First-principles data

Compound, Space group, Case, Theory, Remark, Result, lab value
TaPt, "R-3m, #166", -, PET-OMat-S (machine-learned potential), -, bulk modulus 213 GPa, -
SrAs2Sc2O7, "R32, #155", -, TASK, -, CBM effective mass 3.81 m0, -
LiGaS2 (lithium thiogallate), "P-4m2, #115", -, PET-MAD-S 1.6+D3(BJ) (machine-learned potential), without LO-TO splitting, highest optical phonon frequency at Γ 421 1/cm, -
beta-mercury sulfide, "F-43m, #216", -1% [001] uniaxial strain, optPBE-vdW, -, volume per atom 27.4 Å3/atom, unstrained HgS (F-43m): volume 25.05 Å³/atom (diffraction)
SrPd2In, "P63/mmc, #194", -0.5% [11-20] uniaxial strain, PBEsol, -, "density of electronic states g(E) within roughly 0.2 eV on either side of the Fermi level 0.473 states/eV per atom; E_strain 0.122 meV/atom; σ (uniaxial, tension positive) -0.375 GPa", -
Ta2BeCo3, "R-3m, #166", -, r²SCAN+rVV10, -, density of electronic states g(E) within roughly 0.2 eV on either side of the Fermi level 0.854 states/eV per atom, -
MgIn3, Pm-3m, -, PBEsol, -, room-temperature resistivity 7.5 micro-ohm cm, -
Hf2PtSSe5, "P3m1, #156", pressurized to 4 GPa, rev-vdW-DF2, -, lowest q = 0 optical phonon frequency ν_opt (minus sign if imaginary) 30.80 1/cm, -
Ba4P2ClBr, "P2/m, #10", -, PBEsol, -, ΔH_f -1.68 eV atom⁻¹, -
Sr2Y2NaAgSe6, "Amm2, #38", -, r2SCAN, -, volume per atom 26.3 Å3/atom, -
In3GaN4, "I-42m, #121", (001) plane strained biaxially by +2%, B3LYP, -, computed band gap 1.17 eV, -
KCdSbCl6, "P312, #149", (0001) plane strained biaxially by -2%, HSE06, -, computed band gap 4.37 eV, -